Y₂Rh₃PdIn₂ (P3m1), neutral Pd antisite on the Y site (next to 6 In, 1 Pd and 7 Rh), 32-atom cell
functional: DFT-HSE06
density of states within about 0.4 eV of the Fermi energy: 0.434 states/eV per atom

Ti₅In (P6̄2m)
functional: DFT-PBEsol
density of states within about 0.4 eV of the Fermi energy: 1.181 states/eV per atom

antiperovskite Co₃PdN
functional: N12
density of states within about 0.4 eV of the Fermi energy: 1.254 states/eV per atom
spin polarization ratio near the Fermi energy: -55.04 %
highest spin moment of any atom: 1.479 Bohr magnetons
experimental value: Co3PdN (Pm-3m): ordered moment 1.2 μB (film, for Co, magnetometry)

Zr₉Mo₃PdRh₅ (P3̄1m), close pair
functional: DFT-HSE06
density of states within about 0.4 eV of the Fermi energy: 0.465 states/eV per atom

Rh₆PtGa (C2/m), neutral Ga antisite on the Pt site, 32-atom cell
functional: r2SCAN+rVV10
density of states within about 0.4 eV of the Fermi energy: 1.091 states/eV per atom

HfTaS2Te2 (P3m1), neutral Te vacancy (next to 3 Ta), 24-atom cell
functional: HSE06+D3(BJ)
density of states within about 0.4 eV of the Fermi energy: 0.222 states/eV per atom

NbAsSe5 (P21/m)
functional: HSE06+D3(BJ)
density of states within about 0.4 eV of the Fermi energy: 0.233 states/eV per atom

Hf₂Zr₂SiC₂ (Cmcm)
functional: DFT (LDA)
density of states within about 0.4 eV of the Fermi energy: 0.471 states/eV per atom

Nb₂Pt₉Al (P4/mmm), neutral Pt vacancy (site 1 of 4), 24-atom cell
functional: DFT-PBEsol
density of states within about 0.4 eV of the Fermi energy: 0.662 states/eV per atom

Au₄MgIn₇ (Immm), close pair
functional: DFT-HSE06
density of states within about 0.4 eV of the Fermi energy: 0.284 states/eV per atom

Zr₂NiAu₃Al₂ (P3m1), Ti substituting for Zr (next to 6 Al, 7 Au and 1 Ni), 12.5% Ti
functional: DFT-r2SCAN
density of states within about 0.4 eV of the Fermi energy: 0.470 states/eV per atom

Hf₃Ta₂NbN₆ (P3m1), O substituting for N (site 4 of 6), 1 in 24
functional: SCAN+rVV10
density of states within about 0.4 eV of the Fermi energy: 0.278 states/eV per atom

NiCu₂Sn₄ (R3̄m), Co substituting for Cu, 1 in 8
functional: BEEF-vdW
density of states within about 0.4 eV of the Fermi energy: 0.429 states/eV per atom

YScCu (P31m), neutral Cu vacancy (3-fold site), 27-atom cell
functional: DFT-PBEsol
density of states within about 0.4 eV of the Fermi energy: 0.980 states/eV per atom

RuRhCo (P3m1), Pd substituting for Rh, 1 in 9
functional: DFT-PBEsol
density of states within about 0.4 eV of the Fermi energy: 1.282 states/eV per atom
spin polarization ratio near the Fermi energy: -8.49 %
highest spin moment of any atom: 1.484 Bohr magnetons

Ca2MoAgO6 (C2/m)
functional: DFT-r2SCAN
density of states within about 0.4 eV of the Fermi energy: 0.235 states/eV per atom

SnZnGe₂O₆ (R3), neutral Zn vacancy, 40-atom cell
functional: DFT (LDA)
density of states within about 0.4 eV of the Fermi energy: 0.113 states/eV per atom

TiTaNb₂N₄ (P4mm), neutral Ti vacancy, 32-atom cell
functional: r2SCAN+SOC
density of states within about 0.4 eV of the Fermi energy: 0.370 states/eV per atom

TaNb₂Fe₈Al (P3m1), neutral Al antisite on the Fe site (site 4 of 4), 36-atom cell
functional: DFT-PBEsol
density of states within about 0.4 eV of the Fermi energy: 1.172 states/eV per atom
spin polarization ratio near the Fermi energy: -2.30 %
total magnetic moment per cell: 14.2 Bohr magnetons
highest spin moment of any atom: 1.161 Bohr magnetons

MgLa₂Pd₃As₄ (P4̄m2)
functional: r2SCAN+SOC
density of states within about 0.4 eV of the Fermi energy: 0.321 states/eV per atom

B2 PdIn
functional: DFT (LDA)
density of states within about 0.4 eV of the Fermi energy: 0.356 states/eV per atom

Sc₄PtZn₂Ga (R3̄m)
functional: DFT-PBEsol
density of states within about 0.4 eV of the Fermi energy: 0.596 states/eV per atom

La2Ni3Zn5 (P-4m2), neutral Ni vacancy (5-fold site), 30-atom cell
functional: MS-PBEl
density of states within about 0.4 eV of the Fermi energy: 0.660 states/eV per atom

tantalum disulfide (R3̄m), Zn substituting for Ta, 1 in 8
functional: HSE06+D3(BJ)
density of states within about 0.4 eV of the Fermi energy: 0.278 states/eV per atom

SrCoSeO₆ (P312)
functional: SOGGA
density of states within about 0.4 eV of the Fermi energy: 0.406 states/eV per atom
spin polarization ratio near the Fermi energy: -70.37 %
highest spin moment of any atom: 0.673 Bohr magnetons

SrCa₈Pd₆ (R3̄)
functional: BEEF-vdW
density of states within about 0.4 eV of the Fermi energy: 0.463 states/eV per atom

Ru₇Co₃ (P6̄m2), Ga substituting for Co (site 2 of 2), 16.7% Ga
functional: r2SCAN+rVV10
density of states within about 0.4 eV of the Fermi energy: 0.875 states/eV per atom
spin polarization ratio near the Fermi energy: -8.54 %
total magnetic moment per cell: 7.837 Bohr magnetons
highest spin moment of any atom: 1.766 Bohr magnetons

Sm₃AlC (Pm3̄m)
functional: DFT-HSE06
density of states within about 0.4 eV of the Fermi energy: 0.551 states/eV per atom
spin polarization ratio near the Fermi energy: 4.33 %
highest spin moment of any atom: 5.024 Bohr magnetons

RuZn6 (Fm-3m)
functional: optB88-vdW
density of states within about 0.4 eV of the Fermi energy: 0.348 states/eV per atom

Co₂Cu₅Al₅ (P3m1)
functional: WC
density of states within about 0.4 eV of the Fermi energy: 0.542 states/eV per atom
spin polarization ratio near the Fermi energy: -22.17 %
highest spin moment of any atom: 0.993 Bohr magnetons

La5Ru2Ga (Fmmm)
functional: MS-B86bl
density of states within about 0.4 eV of the Fermi energy: 0.871 states/eV per atom

La₃PSe₂ (Immm)
functional: DFT-HSE06
density of states within about 0.4 eV of the Fermi energy: 0.364 states/eV per atom